PBEsol predicts that GaAl4Sb5 [I-4m2] has a cell volume per atom of 29.2 Å^3/atom.
PBEsol gives La5TlSe2S2 [Cm, No. 8] a cell volume per atom of 27.4 Å^3/atom.
MACE-MPA-0 (machine-learned potential) gives MnN [I4/m] a cell volume per atom of 11.0 Å^3/atom.
PET-OMat-S (machine-learned potential) predicts that Ru2Ge [Pnma, No. 62] has a cell volume per atom of 14.0 Å^3/atom.
MS-B86bl gives KTlLiRhF6 [F-43m, No. 216] a cell volume per atom of 14.6 Å^3/atom.
PBEsol gives Na2CN2 [C2/m, No. 12] a cell volume per atom of 12.8 Å^3/atom.
r2SCAN predicts that Nb4Mo3Ru2 [P-3m1, No. 164] has a cell volume per atom of 16.2 Å^3/atom.
SevenNet-0 (machine-learned potential) predicts that Ac4Cd4As3PO4 [I4mm, No. 107] has a cell volume per atom of 22.2 Å^3/atom.
PBEsol gives SrCaHgAs2 [Cmc21] a cell volume per atom of 25.7 Å^3/atom.
PBEsol gives Y2Hf4C3N3 [P2/m, No. 10] a cell volume per atom of 12.7 Å^3/atom.
Measurements on LaS (Fm-3m) find a volume of 24.24 Å³/atom (diffraction). PET-OMat-S (machine-learned potential) gives NaCl-type LaS a cell volume per atom of 25.4 Å^3/atom.
PBEsol predicts that Li2BeSn [F-43m, No. 216] has a cell volume per atom of 14.5 Å^3/atom.
HISS gives Ti6Cu4In5Pb [Amm2, No. 38] a cell volume per atom of 17.3 Å^3/atom.
PET-OMat-S (machine-learned potential) gives Cr12PdRh3 [Fm-3] a cell volume per atom of 12.4 Å^3/atom.
TPSS predicts that Yb2NbAsO8 [I-4m2] has a cell volume per atom of 13.5 Å^3/atom.
PBEsol gives YAgTeSe [P2/m] a cell volume per atom of 25.4 Å^3/atom.
PET-OMAD-S (machine-learned potential) gives Sc6CN2 [C2/m, No. 12] a cell volume per atom of 16.0 Å^3/atom.
GFN1-xTB (tight binding) predicts that NbWSe4 [Cm, No. 8] has a cell volume per atom of 18.1 Å^3/atom.
MACE-MPA-0 (machine-learned potential) predicts that HgZn2S2Se [R3m, No. 160] has a cell volume per atom of 23.4 Å^3/atom.
HSE06 predicts that Cu2CdSnS4 [Fmm2, No. 42] has a cell volume per atom of 21.5 Å^3/atom.
MACE-MPA-0 (machine-learned potential) gives Ca3Y3P3TeS2 [Cm, No. 8] a cell volume per atom of 24.7 Å^3/atom.
MACE-MPA-0 (machine-learned potential) gives LiNbO3-type ZnSnO3 a cell volume per atom of 11.7 Å^3/atom.
r2SCAN+SOC predicts that LaIrSn3 [I4mm, No. 107] has a cell volume per atom of 25.3 Å^3/atom.
PET-OMAD-S (machine-learned potential) gives Pd8In [I4/mmm, No. 139] a cell volume per atom of 15.0 Å^3/atom.